{"formula": "GaAl4P4As", "sg": "Cm", "xc": "r²SCAN", "mean atomic volume [Å^3/atom]": 20.9}
{"formula": "CdHg₂Zn₂S₅", "sg": "Cm", "xc": "PET-OMat-S (machine-learned potential)", "mean atomic volume [Å^3/atom]": 23.9}
{"formula": "lutetium trifluoride", "sg": "Pm-3m", "xc": "optB88-vdW", "mean atomic volume [Å^3/atom]": 19.7}
{"formula": "LiAgPbMnCl₆", "sg": "R3", "xc": "GGA-PBEsol", "mean atomic volume [Å^3/atom]": 24.2}
{"formula": "Sr6Te3S2Se", "sg": "C2", "xc": "HSE", "mean atomic volume [Å^3/atom]": 33.0}
{"formula": "Pb₁₂S₁₀TeSe", "sg": "C2/m", "xc": "PET-OMAD-S (machine-learned potential)", "mean atomic volume [Å^3/atom]": 26.6}
{"formula": "Zr₂Pd₂InSb", "sg": "I-42d", "xc": "r²SCAN", "mean atomic volume [Å^3/atom]": 21.5}
{"formula": "SnGe₄C₂Si", "sg": "I-4", "xc": "HSE", "mean atomic volume [Å^3/atom]": 17.3}
{"formula": "B2 YZn", "sg": "Pm-3m", "xc": "GGA-PBEsol", "mean atomic volume [Å^3/atom]": 21.7, "observed": "volume 22.56 Å³/atom (diffraction)"}
{"formula": "MoCu₂Ru₂Ni₃", "sg": "Pmm2", "xc": "r²SCAN", "mean atomic volume [Å^3/atom]": 12.3}
{"formula": "In₈Al₄P₆SbAs₅", "sg": "Cm", "xc": "GGA-PBEsol", "mean atomic volume [Å^3/atom]": 25.4}
{"formula": "CsAcSSe", "sg": "R3m", "xc": "GGA-PBEsol", "mean atomic volume [Å^3/atom]": 35.6}
{"formula": "CrRh₂", "sg": "P6₃/mmc", "xc": "PET-OMat-S (machine-learned potential)", "mean atomic volume [Å^3/atom]": 13.3}
{"formula": "Ag₂PbBr₄", "sg": "C2/m", "xc": "PET-MAD-S 1.6 (machine-learned potential)", "mean atomic volume [Å^3/atom]": 31.7}
{"formula": "PtNb₂Te₆", "sg": "C2/m", "xc": "r2SCAN+rVV10", "mean atomic volume [Å^3/atom]": 27.3}
{"formula": "ZnIn₅Ga₄", "sg": "C2/m", "xc": "r2SCAN+D3(BJ)-ATM", "mean atomic volume [Å^3/atom]": 21.8}
{"formula": "NaZn₂InS₄", "sg": "Cm", "xc": "r²SCAN", "mean atomic volume [Å^3/atom]": 22.5}
{"formula": "CuBiSF₂", "sg": "Cmcm", "xc": "GGA-PBEsol", "mean atomic volume [Å^3/atom]": 17.4}
{"formula": "PdNiSn₂", "sg": "P-3m1", "xc": "r²SCAN", "mean atomic volume [Å^3/atom]": 18.5}
{"formula": "Sr2SeH2", "sg": "C2/m", "xc": "HSE", "mean atomic volume [Å^3/atom]": 20.3}
{"formula": "silicon dioxide", "sg": "Ibam", "xc": "r²SCAN", "mean atomic volume [Å^3/atom]": 12.9, "observed": "SiO2 (P3121): volume 12.56 Å³/atom (diffraction)"}
{"formula": "LuAlC", "sg": "P2₁/m", "xc": "PET-MAD-S 1.6 (machine-learned potential)", "mean atomic volume [Å^3/atom]": 15.2}
{"formula": "Ca₄GeTeSe₄", "sg": "I4/m", "xc": "PET-OMAD-S (machine-learned potential)", "mean atomic volume [Å^3/atom]": 25.7}
{"formula": "ordered Mg₀.₅Zn₀.₅Pd", "sg": "P4/mmm", "xc": "HSE", "mean atomic volume [Å^3/atom]": 14.9}